Formula	Symmetry	Case	Method	Remark	Result	lab value
α-manganese(II) sulfide	Fm3̄m, #225	-	LDA (VWN)	not the ground state	near-Fermi-level density of states (DOS, window half-width ≈ 0.2 eV) 0.606 states/eV per atom; Fermi velocity averaged over the Fermi surface 5.301 10⁵ m/s; spin polarization near EF -15.44 %; largest local magnetic moment (spin contribution) 3.917 Bohr magnetons	ordered moment 5 μB (α, for Mn, 4.2 K)
rhombohedral AlIn₂N₃	R3, #146	-	r2SCAN	-	V/N 13.7 A^3/atom	-
ZrSi5N8	Pm	-	GFN1-xTB (tight binding)	-	B0 153 GPa	-
monoclinic Ti₂S₃Se	Cm, #8	-	PBE+D3(BJ)	doubtful	near-Fermi-level density of states (DOS, window half-width ≈ 0.2 eV) 0.304 states/eV per atom	-
GeBiSbSe₄	-	2D sheet	PBEsol	doubtful	CBM depth below vacuum 5.60 eV	-
cubic NbTaRb₂O₆	Fm3̄m, #225	-	r2SCAN	-	mass density 6.809 g/cm3; mean nearest-neighbour distance 2.187 Å; unit cell dimension a 8.080 Å; mean distance between the rubidium site and the 12 closest atoms 2.857 Å	-
rock-salt zirconium mononitride	-	-	SCAN	-	V/N 12.0 A^3/atom	volume 11.99 Å³/atom (diffraction)
β-sodium disulfide	P6₃/mmc, #194	-1% uniaxial strain along [0001]	PBE	doubtful	average electronic part of the relative permittivity 4.094; direction-averaged n(0) 2.023	-